r²SCAN+U gives AlFeMn₂O₆ [R3, No. 146] (remark: the magnetic order is undecided) a site magnetic moment (max.) of 4.07 Bohr magnetons, a μ_0M_s of 0.00 T and a FM stabilisation energy against the most favourable competing order of -45 meV per magnetic atom.
DFT-r2SCAN gives BiMn₂O₁₀Si₂Sm [C2, No. 5] (remark: 4f moments left out) a site magnetic moment (max.) of 3.12 Bohr magnetons, a μ_0M_s of 0.00 T and a FM stabilisation energy against the most favourable competing order of -7 meV per magnetic atom.
DFT-r2SCAN predicts that MgSn₂Y₃ [P6̄2m, No. 189] has a site magnetic moment (max.) of 0.46 Bohr magnetons, a μ_0M_s of 0.21 T, a magnitude of the spin polarization at the Fermi level of 65 % and a FM stabilisation energy against the most favourable competing order of 17 meV per magnetic atom.
DFT-r2SCAN gives NbNi₂Si [P6₃/mmc, No. 194] a site magnetic moment (max.) of 0.44 Bohr magnetons, a μ_0M_s of 0.29 T, a magnitude of the spin polarization at the Fermi level of 32 % and a FM stabilisation energy against the most favourable competing order of 7 meV per magnetic atom.
r²SCAN+rVV10 predicts that Sb₄ScTi₃ [R3̄m, No. 166] (remark: the magnetic order is undecided) has a site magnetic moment (max.) of 0.17 Bohr magnetons, a μ_0M_s of 0.00 T, a magnitude of the spin polarization at the Fermi level of 0.00 % and a FM stabilisation energy against the most favourable competing order of 0.0 meV per magnetic atom.
r²SCAN+U gives FeMnO₆SrY [R3, No. 146] a site magnetic moment (max.) of 3.91 Bohr magnetons, a μ_0M_s of 0.83 T and a FM stabilisation energy against the most favourable competing order of 3 meV per magnetic atom.
DFT-r2SCAN predicts that RuSbO4 [I41md] has a site magnetic moment (max.) of 0.56 Bohr magnetons, a μ_0M_s of 0.00 T and a FM stabilisation energy against the most favourable competing order of -13 meV per magnetic atom.
r²SCAN+U predicts that Mn₃O₉Sr₄ [P321, No. 150] has a site magnetic moment (max.) of 4.20 Bohr magnetons, a μ_0M_s of 0.00 T and a FM stabilisation energy against the most favourable competing order of -73.8 meV per magnetic atom.
r²SCAN+rVV10 gives Ag4MnO3S [P1] (remark: the magnetic order is undecided) a site magnetic moment (max.) of 4.23 Bohr magnetons, a μ_0M_s of 0.00 T, a magnitude of the spin polarization at the Fermi level of 0.00 % and a FM stabilisation energy against the most favourable competing order of -31 meV per magnetic atom.
r²SCAN+U predicts that FeLaO₆PbSr [P2₁, No. 4] has a site magnetic moment (max.) of 3.95 Bohr magnetons, a μ_0M_s of 0.00 T and a FM stabilisation energy against the most favourable competing order of -47 meV per magnetic atom.
r²SCAN+rVV10 predicts that BrH₄Mn₂Rh [P4̄m2, No. 115] has a site magnetic moment (max.) of 3.84 Bohr magnetons, a μ_0M_s of 0.00 T and a FM stabilisation energy against the most favourable competing order of -71 meV per magnetic atom.
r²SCAN+U predicts that F₅PdV [P4₂/mnm, No. 136] has a site magnetic moment (max.) of 1.45 Bohr magnetons, a μ_0M_s of 0.00 T and a FM stabilisation energy against the most favourable competing order of -65 meV per magnetic atom.
r²SCAN+U predicts that O₄TcTi [P2₁/c, No. 14] has a site magnetic moment (max.) of 1.59 Bohr magnetons, a μ_0M_s of 0.00 T and a FM stabilisation energy against the most favourable competing order of -114 meV per magnetic atom.
r²SCAN+rVV10 gives As₃CoCuMgZn₂ [R3̄m, No. 166] (remark: the magnetic order is undecided) a site magnetic moment (max.) of 1.30 Bohr magnetons, a μ_0M_s of 0.00 T, a magnitude of the spin polarization at the Fermi level of 0.00 % and a FM stabilisation energy against the most favourable competing order of -0.5 meV per magnetic atom.
DFT-r2SCAN gives Eu₂Se₅Y₂ [I4/mmm, No. 139] (remark: the magnetic order is undecided) a site magnetic moment (max.) of 6.81 Bohr magnetons, a μ_0M_s of 0.64 T, a magnitude of the spin polarization at the Fermi level of 90 % and a FM stabilisation energy against the most favourable competing order of 0.0 meV per magnetic atom.
Experiment gives CoGeMn2 (F-43m) a saturation moment per atom of 0.7475 μB (polycrystal, 5 K, SQUID). DFT-r2SCAN gives CoGeMn₂ [Cm, No. 8] a site magnetic moment (max.) of 3.55 Bohr magnetons, a μ_0M_s of 0.00 T, a magnitude of the spin polarization at the Fermi level of 0.00 % and a FM stabilisation energy against the most favourable competing order of -34 meV per magnetic atom.
DFT-r2SCAN gives In₂MoO₃ [P1̄, No. 2] (remark: the magnetic order is undecided) a site magnetic moment (max.) of 0.08 Bohr magnetons, a μ_0M_s of 0.02 T, a magnitude of the spin polarization at the Fermi level of 14 % and a FM stabilisation energy against the most favourable competing order of 1 meV per magnetic atom.
r²SCAN+U predicts that GaO₃V [C2/m, No. 12] (remark: the magnetic order is undecided) has a site magnetic moment (max.) of 1.49 Bohr magnetons, a μ_0M_s of 0.00 T and a FM stabilisation energy against the most favourable competing order of -67.6 meV per magnetic atom.
r²SCAN+rVV10 predicts that SeTe₂V₃ [P6₃/mmc, No. 194] has a site magnetic moment (max.) of 2.49 Bohr magnetons, a μ_0M_s of 0.00 T and a FM stabilisation energy against the most favourable competing order of -187 meV per magnetic atom.
r²SCAN+rVV10 gives CoAl2Se4 [P21/m] a site magnetic moment (max.) of 2.25 Bohr magnetons and a FM stabilisation energy against the most favourable competing order of -111 meV per magnetic atom.
DFT-r2SCAN predicts that Ba₃P₃Ru [Cmce, No. 64] (remark: the magnetic order is undecided) has a site magnetic moment (max.) of 0.41 Bohr magnetons, a μ_0M_s of 0.00 T, a magnitude of the spin polarization at the Fermi level of 0.00 % and a FM stabilisation energy against the most favourable competing order of -3 meV per magnetic atom.
Experiment gives FeO2Rb (Pbca) an ordered moment of 3.925 μB (for Fe, neutron powder diffraction). r²SCAN+U predicts that FeO₂Rb [P6₃22, No. 182] has a site magnetic moment (max.) of 3.65 Bohr magnetons, a μ_0M_s of 0.00 T and a FM stabilisation energy against the most favourable competing order of -351 meV per magnetic atom.
DFT-r2SCAN gives AlBa₂N₃Ni [Pbca, No. 61] a site magnetic moment (max.) of 1.05 Bohr magnetons, a μ_0M_s of 0.00 T and a FM stabilisation energy against the most favourable competing order of -31 meV per magnetic atom.
r²SCAN+U+rVV10 predicts that MnO₇SeW [P2₁/c, No. 14] has a site magnetic moment (max.) of 2.56 Bohr magnetons, a μ_0M_s of 0.00 T and a FM stabilisation energy against the most favourable competing order of -5 meV per magnetic atom.
DFT-r2SCAN predicts that Hf₂MnMoN₂ [P4mm, No. 99] (remark: the magnetic order is undecided) has a site magnetic moment (max.) of 2.30 Bohr magnetons, a μ_0M_s of 0.00 T, a magnitude of the spin polarization at the Fermi level of 0.00 % and a FM stabilisation energy against the most favourable competing order of -1 meV per magnetic atom.
DFT-r2SCAN gives AlFeMn [I4mm, No. 107] a site magnetic moment (max.) of 3.39 Bohr magnetons, a μ_0M_s of 1.69 T and a magnitude of the spin polarization at the Fermi level of 67 %.
DFT-r2SCAN gives CrCuMgSnVZn [Cmcm, No. 63] (remark: the magnetic order is undecided) a site magnetic moment (max.) of 2.62 Bohr magnetons, a μ_0M_s of 0.00 T and a magnitude of the spin polarization at the Fermi level of 0.00 %.
DFT-r2SCAN predicts that CrK₃Mn₂P₃ [Cmme, No. 67] has a site magnetic moment (max.) of 3.86 Bohr magnetons, a μ_0M_s of 0.00 T and a FM stabilisation energy against the most favourable competing order of -340 meV per magnetic atom.
r²SCAN+U gives infinite-layer SrCuO2 [P4/mmm] a site magnetic moment (max.) of 0.54 Bohr magnetons and a μ_0M_s of 0.00 T.
DFT-r2SCAN gives O₆OsSb₂ [P1̄, No. 2] a site magnetic moment (max.) of 1.00 Bohr magnetons and a μ_0M_s of 0.00 T.
DFT-r2SCAN gives YCo3B2 [P6/mmm] a site magnetic moment (max.) of 0.62 Bohr magnetons, a μ_0M_s of 0.00 T, a magnitude of the spin polarization at the Fermi level of 0.00 % and a FM stabilisation energy against the most favourable competing order of -16 meV per magnetic atom.
r²SCAN+rVV10 gives GeNbTe₄Ti [Cm, No. 8] a site magnetic moment (max.) of 0.79 Bohr magnetons, a μ_0M_s of 0.00 T, a magnitude of the spin polarization at the Fermi level of 0.00 % and a FM stabilisation energy against the most favourable competing order of -42 meV per magnetic atom.